Computed values

| Formula | Symmetry | Case | experiment | Theory | Remark | Calculated smallest valence-to-conduction band gap at the same k-point [eV] |
|---|---|---|---|---|---|---|
| RbBr | - | (001)-oriented film, about 10 Å thick, with K for the outermost Rb | - | DFT-HSE06 | - | 5.430 |
| fluorite-type SrF₂ (111) | - | 16.9 Å film | - | HSE06@PBE | - | 8.436 |
| 3C-SiC | - | - | smallest direct gap = 6.0 eV (3C, 298 K) | optB88-vdW | - | 4.676 |
| In₂NAs (112̄0) | #156 | 7.7 Å film | - | DFT-PBEsol | - | 0.487 |
| antifluorite Mg₂Ge | #225 | - | smallest direct gap = 1.64 eV | HSE06@PBE | - | 1.724 |
| CdPbSSe (101̄0) | #186 | 10.7 Å film | - | HSE06@PBE | - | 2.142 |
| ZnBeO₂ | #122 | - | - | RPBE+D3 | - | 2.708 |
| LuCsS₂ (112̄0) | #194 | 3.9 Å film | - | HSE06@PBE | - | 4.032 |
| AgNaCl₂ (110) | #123 | 11.0 Å film | - | HSE06@PBE | - | 4.270 |
| Ga5As4Sb | Cm | - | - | HSE06@PBE | - | 0.905 |
| GaTe | R3m | sheet, 1 layer | GaTe (P63/mmc): smallest direct gap = 1.45 eV (film, optical transmission) | r2SCAN+rVV10 | - | 2.361 |
| monoclinic Ga2S3 | Cc | (010) surface, 13.1 Å film | bulk Ga2S3 (monoclinic, Cc): band gap = 3.05 eV (single crystal, 300 K, thermoreflectance) | HSE06@PBE | - | 2.729 |
| TaYO₄ (001) | #14 | 3.8 Å film | bulk TaYO4 (C2/c): optical gap = 5.0 eV (single crystal, absorption edge from Tauc plots of polarized transmittance) | DFT-PBE | - | 3.954 |
| Hf3As2S3 | P-62m | (10-10) surface, 6.2 Å film | - | DFT-PBE | doubtful: the gap is so narrow that the bands may be crossed or inverted | 0.294 |
| alpha-cristobalite SiO2 | P43212 | - | SiO2 (P42/mnm): optical gap = 8.75 eV (single crystal, 290 K, optical absorption threshold) | HSE06@PBE | - | 7.462 |
| AlLiO₂ | #92 | - | - | HSE06@PBE | - | 6.441 |
| hexagonal La₂O₂S (101̄1) | #164 | 6.2 Å film | - | DFT (LDA) | - | 3.118 |
| zinc-blende GaN (110) | - | 9.7 Å film | bulk GaN (zincblende, F-43m): band gap = 3.23 eV (direct, modulated photoreflectance) | PBE0@PBE | - | 3.317 |
| KO₄Cl | - | (001)-oriented film, about 7 Å thick, with S for the outermost O | - | HSE06@PBE | - | 3.590 |
| Al₂InAs₃ (010) | #44 | 12.4 Å film | - | DFT-PBE | - | 1.204 |
| Ge₅SSe₂Te₂ (010) | #8 | 4.0 Å film | - | DFT-HSE06 | - | 1.569 |
| AlGa₂Sb₃ (100) | #44 | 8.7 Å film | - | TPSS | - | 0.838 |
| rutile GeO₂ (110) | #136 | 9.5 Å film | bulk GeO2 (rutile, P42/mnm): band gap = 4.68 eV | DFT-PBE | - | 1.203 |
| W₂S₃Se | #6 | ultrathin sheet, 1 layer | - | PBE+D3(BJ) | - | 1.824 |